| Formula | Symmetry | Case | Theory | Remark | Result | experiment |
|---|---|---|---|---|---|---|
| GaSc2F9 | #164 | -3.6% uniaxial strain along [0001] | HSE | doubtful | hole mass (harmonic mean over directions) 3.027 m_e | - |
| InLi2NaF6 | #146 | - | GGA-PBEsol | - | volume 11.7 Å³ per atom | - |
| AlGaInP3 | #156 | - | GGA-PBEsol | doubtful | static dielectric constant 12.5 | - |
| Ti3S4Se2 | #156 | on the lattice of W3S4Se2 | r2SCAN+D3(BJ) | - | mean distance to the nearest neighbour 2.434 Å; mean distance from the Ti site to its 6 nearest neighbours 2.434 Å | - |
| Ba4AsSe3 | Pm-3m | - | GGA-PBEsol | without LO-TO splitting | highest zone-center phonon 131 cm⁻¹ | - |
| BiIn2ScTe6 | Cm | - | HSE06+D3(BJ) | - | theoretical band gap 0.59 eV | - |
| Au4V | #12 | -2.4% biaxial strain in the (001) plane | HSE | - | volume 16.9 Å³ per atom | - |
| Hf3Ba4O10 | #139 | - | r²SCAN | doubtful | hole mass (harmonic mean over directions) 1.567 m_e | - |
| carbon dioxide (CO2) | #136 | - | DFT-LDA | without LO-TO splitting | highest zone-center phonon 2364 cm⁻¹ | CO2 (alpha-CO2 (cubic), Pa-3): highest zone-centre phonon = 2344 cm⁻¹ (film, 65 K, infrared transmission spectroscopy) |
| Sc2OS2 | #129 | +2.4% biaxial strain in the (001) plane | r²SCAN | - | energy relative to the unstrained cell 12.76 meV/atom; mean in-plane stress, positive in tension 4.797 GPa | - |
| Mn2FeIr2CoGa2 | P-4m2 | - | GGA-PBEsol | - | magnetic moment 0.89 μB per atom | - |
| IrCo5 | #123 | - | HLE17 | - | magnetic moment 1.63 μB per atom | - |
| BiBa2KO5 | #71 | -1% biaxial strain in the (010) plane | r²SCAN | - | electron effective mass 0.76 electron masses | - |
| ordered Si1.5Sn0.5C | #156 | +0.75% biaxial strain in the (0001) plane | r²SCAN | - | strain normal to the (0001) plane -0.229 % | - |
| CBr3F3Si | C2/m | - | rVV10 | without LO-TO splitting | highest zone-center phonon 1108 cm⁻¹ | - |
| NiCo6Ge4 | #156 | - | SevenNet-0 (machine-learned potential) | without LO-TO splitting | highest zone-center phonon 308 cm⁻¹ | - |
| Al5IrTi2 | #12 | - | r²SCAN | - | formation energy -0.45 eV per atom | - |
| C4H10N2O4 | #19 | -1.5% biaxial strain in the (001) plane | r2SCAN+D3(BJ) | - | theoretical band gap 5.27 eV | unstrained C4H10N2O4 (P212121): optical gap = 5.1 eV (single crystal, UV-vis absorbance and diffuse reflectance edge) |
| FeScSb | #186 | - | WC | - | theoretical band gap 0.00 eV | - |
| La2Au2CuPt3 | Cm | -1.2% biaxial strain in the (001) plane | GGA-PBEsol | - | energy relative to the unstrained cell 2.678 meV/atom; mean in-plane stress, positive in tension -1.741 GPa | - |
| Cu2BiAlSe4 | I-42m | - | PBE0 | - | theoretical smallest direct gap 2.163 eV; median energy of the optical transitions 5.736 eV | - |
| Mg4SSe2Te | #39 | - | evGW@r2SCAN | - | median energy of the optical transitions 7.786 eV | - |
| zinc antimonate (ZnSb2O6) | #5 | on the lattice of ZnV2O6 | r²SCAN | doubtful: the cells may differ in a second way, such as a distortion that only some of them made, so their differences needn't come from the stated change | median energy of the optical transitions 7.263 eV | - |
| C6H2F4 | P21/c | at 6 GPa | PET-OMat-S+D3(BJ) (machine-learned potential) | without LO-TO splitting | highest zone-center phonon 3269 cm⁻¹ | - |
| CuV | #123 | on the lattice of VRh | r²SCAN | - | mean distance to the nearest neighbour 2.645 Å; mean distance from the Cu site to its 12 nearest neighbours 2.671 Å | - |
| Sn2AgCu3S4Se2 | #1 | - | r²SCAN | - | formation energy -0.37 eV per atom | - |
| Au4Pd | #71 | - | AM05 | - | density of states within about 0.2 eV of the Fermi level 0.318 states/eV per atom | - |
| PtIr7 | #42 | - | GFN1-xTB (tight binding) | - | volume 15.8 Å³ per atom | - |
| AlCuNiMo | #99 | -2% biaxial strain in the (100) plane | PET-OMat-S (machine-learned potential) | - | volume 12.8 Å³ per atom | - |
| Ni3MnS4 | #215 | - | GGA-PBEsol | - | volume 16.3 Å³ per atom | - |
| C6H3F3 | #15 | - | rVV10 | - | electron effective mass 3.12 electron masses | - |
| PbCd2Se2Te | #156 | - | HSEsol | - | theoretical smallest direct gap 1.423 eV; median energy of the optical transitions 4.384 eV | - |